Simulation summary

Pd8CuAuIn6 in I4/mmm (-1.5% uniaxial strain along [100]) was studied in DFT (r2SCAN), where its lattice parameter c equals 25.60 Å, its density ρ equals 11.13 g cm⁻³, its average nearest-neighbor distance ⟨dNN⟩ equals 2.775 Å, its minimum first-shell coordination distance d_min of Au equals 2.743 Å, its largest Au–ligand distance in the first coordination shell equals 3.240 Å and its average strain perpendicular to the loading direction equals 0.617 %.

Within vdW-DF3-opt2, CTe2 (carbon ditelluride) in P42/mnm is found to have an average electron effective mass of 0.61 m₀.

Ga5N2P2As in Imm2 was studied in DFT (r2SCAN), where its cell volume per atom equals 16.7 Å3/atom.

CsO2Cl in Cmcm (+1.5% biaxial strain in the (100) plane) was studied in DFT (r2SCAN), where its cell volume per atom equals 23.3 Å3/atom.

Nb6Al2MgC3 in Cm (Cm order with 67% unlike pairs) was studied in hybrid DFT (HSE06), where its electronic density of states near the Fermi level (within about 0.4 eV) equals 0.307 states/eV per atom.

In the lab, unstrained ZnPo (F-43m) shows a volume of 31.39 Å³/atom (diffraction). ZnPo (zinc polonide) in P63mc (+2% biaxial strain in the (0001) plane) was studied in BLYP, where its cell volume per atom equals 36.4 Å3/atom.

TiCo8 in I4/mmm (-1.6% uniaxial strain along [001]) was studied in MEAM (force field), where its energy difference ΔE with respect to the unstrained lattice equals 1.250 meV/atom and its uniaxial tensile stress (negative in compression) equals -2.202 GPa.

Within HSEsol, AuCo3Ca2 in R-3m is found to have a calculated Eg of 0.00 eV.